How well do first-principles methods describe C12H36AgBiI12N4 (P-1)?

Volume: calculated: r²SCAN+rVV10 14.74 Å³/atom | expt.: 14.88 Å³/atom (100 K, diffraction)